{"compound": "trigonal CoCuAl2", "space_group": "P3m1, No. 156", "method": "PBEsol", "cell volume per atom [Å3/atom]": 13.0}
{"compound": "kesterite-type Cu2ZnSnSe4", "method": "PBEsol", "cell volume per atom [Å3/atom]": 22.6, "measured": "Cu2ZnSnSe4 (I-42m): volume 22.93 Å³/atom (diffraction)"}
{"compound": "rhombohedral ordered CdSe0.4Te0.6", "space_group": "R3m, No. 160", "method": "bond-order (force field)", "cell volume per atom [Å3/atom]": 31.3}
{"compound": "orthorhombic HfZr2TaSi4", "space_group": "Pmmm, No. 47", "system": "at 4.5 GPa", "method": "PET-MAD-S 1.6 (machine-learned potential)", "cell volume per atom [Å3/atom]": 16.8}
{"compound": "vacancy-ordered double perovskite Cs2TeCl6", "space_group": "Fm-3m, No. 225", "system": "uniaxially strained by -1.5% along [110]", "method": "LDA", "cell volume per atom [Å3/atom]": 28.5, "measured": "unstrained Cs2TeCl6 (Fm-3m): volume 31.65 Å³/atom (diffraction)"}
{"compound": "rhombohedral MgHfO3", "space_group": "R32, No. 155", "method": "PBEsol", "cell volume per atom [Å3/atom]": 11.3}
{"compound": "tetragonal Sr2TiRuO6", "space_group": "P4/mmm, No. 123", "system": "under biaxial strain of -2.4% in the (100) plane", "method": "PET-OMat-S (machine-learned potential)", "cell volume per atom [Å3/atom]": 12.0}
{"compound": "tetragonal BaCaZr2O6", "space_group": "P4/mmm, No. 123", "method": "PBEsol", "cell volume per atom [Å3/atom]": 14.2}
{"compound": "rutile VO2", "space_group": "P42/mnm, No. 136", "method": "BLYP", "cell volume per atom [Å3/atom]": 10.3, "measured": "volume 9.77 Å³/atom (diffraction)"}
{"compound": "cubic Ge7C", "space_group": "P-43m, No. 215", "method": "GFN1-xTB (tight binding)", "cell volume per atom [Å3/atom]": 21.3}
{"compound": "monoclinic ordered Sn0.2Ge0.8Te", "space_group": "Cm, No. 8", "system": "uniaxially strained by -1.2% along [100]", "method": "PET-OMAD-S (machine-learned potential)", "cell volume per atom [Å3/atom]": 26.9}
{"compound": "rhombohedral Hf4C3N", "space_group": "R-3m, No. 166", "system": "under biaxial strain of -0.5% in the (0001) plane", "method": "PET-OMAD-S (machine-learned potential)", "cell volume per atom [Å3/atom]": 12.0}